Calculated properties

r²SCAN gives Pd1 Te2 in P-3m1 (+3% biaxial strain parallel to (10-10)) a computed E_gap of 0.0 eV. In experiments on unstrained Pd1 Te2 (P-3m1), the band gap is 0 eV (a metal, no gap).
r²SCAN predicts that AuCu3-type NpPd3 has a computed E_gap of 0.0 eV.
HSE06+D3(BJ) predicts that PbH3BrClF in Pnma (at 1 GPa) has a computed E_gap of 4.0 eV.
HSE12s gives Al1 Ga5 N3 P3 in P3m1 (cell parameters taken from Ga5AlN3As3) a computed E_gap of 0.0 eV.
HSE06+D3(BJ) predicts that CH7Ga3O in P-1 has a computed E_gap of 3.7 eV.
rVV10 gives AgH4C2N3Se2 in P2_1/c (cell parameters taken from AgH4C2N3S2) a computed E_gap of 1.8 eV.
GGA-PBEsol predicts that Al6 Co1 Cu3 in P3m1 has a computed E_gap of 0.0 eV.
r²SCAN gives ScPb2TaO6 in P4/mbm (-2% uniaxial strain along [100]) a computed E_gap of 2.2 eV.